Computed values

Ta2O5 (Pmmn) | DFT (PBE) | cell volume per atom 14.2 Å³ per atom; vs experiment: Ta2O5 (Pmmm): volume = 12.73 Å³/atom (diffraction)
BiFO2Sr, 2D form | DFT (PBEsol) | mean distance to the closest neighbouring atom 2.256 Å | height difference Δz between the highest and lowest atoms 9.157 Å | cell length a 3.539 Å | average O-site bond length (first coordination sphere) 2.404 Å
NbPtSi2 (P4/mmm) | PET-OMat-S (machine-learned potential) | formation energy -0.46 eV per atom
rock salt sodium fluoride, (111) biaxial strain, ε = -2% | DFT (PBE) | cell length a 4.656 Å | density ρ 2.766 g cm⁻³ | mean distance to the closest neighbouring atom 2.328 Å | d_min(Na–first shell) 2.328 Å | longest Na–neighbour distance in the first coordination sphere 2.328 Å | out-of-plane strain normal to (111) 1.364 %; vs experiment: unstrained NaF (cubic, Fm-3m): density = 2.79 g/cm³ (single crystal, 298 K); unstrained NaF (rock salt, Fm-3m): a = 4.624 Å
rhombohedral Pb8S6SeTe (R-3m, No. 166), uniaxial [0001] strain of -1.5% | WC (remark: doubtful: the gap is so narrow that the bands may be inverted) | electron effective mass m* 0.13 m_0
tetragonal AsCaPRu2 (I4mm, No. 107) | MACE-MPA-0 (machine-learned potential) (remark: without LO-TO splitting) | highest phonon wavenumber at q = 0 (without LO–TO splitting) 309 1/cm
LiCl (P63mc), at 1 GPa | DFT (PBE) | cell volume per atom 20.1 Å³ per atom; vs experiment: LiCl (Fm-3m) at ambient pressure: volume = 17.00 Å³/atom (diffraction)
tetragonal O12Pb2SnSr2Ti2Zr (I4mm, No. 107), (110) biaxial strain, ε = -1% | DFT (PBEsol) (remark: doubtful) | hole effective mass (harmonic mean over directions) 1.536 m_0
trigonal GaInSb2 (P3m1, No. 156), (0001) biaxial strain, ε = +1% | DFT (PBEsol) | out-of-plane strain normal to (0001) -0.456 %
indium(II) sulfide, 2D form, uniaxially strained by +1.5% along a shortest lattice vector | HSE06@PBE | computed VBM–CBM gap 2.65 eV
HfZrN2 (P-6m2), +1.6% biaxial strain in the (0001) plane | DFT (LDA) | cell volume per atom 11.6 Å³ per atom
rhombohedral GaN5Sc4 (R-3m, No. 166) | PET-MAD-S 1.6 (machine-learned potential) | polycrystalline shear modulus in the Voigt-Reuss-Hill approximation 137.3 GPa | VRH-averaged elastic modulus E 338.8 GPa | second-order elastic constant C11 427.4 GPa | second-order elastic constant C12 123.1 GPa | second-order elastic constant C13 94.63 GPa | second-order elastic constant C33 431.6 GPa
monoclinic Hf3Si4Zr (Pm, No. 6) | LDA (VWN) | DOS within ~0.2 eV of EF 0.236 states/eV per atom
tetragonal PbTiO3 (P4mm), +2% biaxial strain in the (110) plane | r²SCAN0 | computed VBM–CBM gap 3.94 eV
ZrNF (F-43m) | PET-MAD-S 1.6+D3(BJ) (machine-learned potential) | lowest zone-center optical phonon frequency (negative if imaginary) 243.4 1/cm
Cu2ZnCrO4 (C2221) | PBE+U | formation energy -1.32 eV per atom
rhombohedral Na2O6Pt (R-3, No. 148), under an applied pressure of 3 GPa | DFT (PBE) | cell volume per atom 11.3 Å³ per atom
rhombohedral As2CaHf (R-3m, No. 166) | MACE-MPA-0 (machine-learned potential) (remark: without LO-TO splitting) | highest phonon wavenumber at q = 0 (without LO–TO splitting) 207 1/cm
orthorhombic AlAsGa3Sb3 (Amm2, No. 38), (001) biaxial strain, ε = +2.4% | CHGNet 0.3.0 (machine-learned potential) | cell volume per atom 28.3 Å³ per atom
orthorhombic AlO3Sc (Pnma, No. 62) | rigid-ion Morse (force field) | cell volume per atom 10.3 Å³ per atom; vs experiment: volume = 9.30 Å³/atom (283 K, diffraction)
2H-gallium(III) arsenide, (0001) biaxial strain, ε = +2.4% | PBE+D3(BJ) | energy difference ΔE with respect to the unstrained lattice 12.86 meV/atom | avg. in-plane stress (+ = tension) 3.550 GPa
monoclinic GeO6Zr2 (C2, No. 5) | RPBE (remark: doubtful) | hole effective mass (harmonic mean over directions) 3.402 m_0
orthorhombic Ba2O6PbTi (Amm2, No. 38), (001) biaxial strain, ε = +0.75% | LAK | computed minimum direct energy gap 1.425 eV
Cd3ZnS3Se (R3m), +2.4% biaxial strain in the (10-10) plane | DFT (PBEsol) (remark: without LO-TO splitting) | highest phonon wavenumber at q = 0 (without LO–TO splitting) 281 1/cm
tetragonal Ga2NiRu (P4/mmm, No. 123) | revPBE | formation energy -0.32 eV per atom
Ta4GeC3 (P-43m) | PET-OMat-S (machine-learned potential) | second-order elastic constant C11 226.3 GPa | second-order elastic constant C12 141.9 GPa | second-order elastic constant C44 -61.46 GPa
monoclinic AlGa3O6 (Cm, No. 8) | GFN1-xTB (tight binding) | cell volume per atom 11.1 Å³ per atom
trigonal AlIn2P3 (P3m1, No. 156), uniaxial [0001] strain of +1.6% | DFT (PBE) | cell length a 4.086 Å | cell length c 10.22 Å | density ρ 3.929 g cm⁻³ | mean distance to the closest neighbouring atom 2.482 Å | d_min(In–first shell) 2.544 Å | longest In–neighbour distance in the first coordination sphere 2.605 Å
zinc blende cadmium(II) selenide | DFT (PBEsol) | computed minimum direct energy gap 0.367 eV; vs experiment: band gap = 1.7 eV (zincblende, 300 K)
cubic zinc telluride (F-43m, No. 216), (001) biaxial strain, ε = +0.5% | HSE06@PBE | computed VBM–CBM gap 1.85 eV; vs experiment: unstrained ZnTe (cubic, F-43m): band gap = 2.26 eV (300 K)
trigonal HfS6SnZr (P3m1, No. 156) | LAK | hole effective mass (harmonic mean over directions) 0.892 m_0
KCaCO3F (P-6m2), -2% biaxial strain in the (0001) plane | DFT (PBE) | cell volume per atom 14.4 Å³ per atom; vs experiment: unstrained KCaCO3F (P-6m2): volume = 14.34 Å³/atom (295 K, diffraction)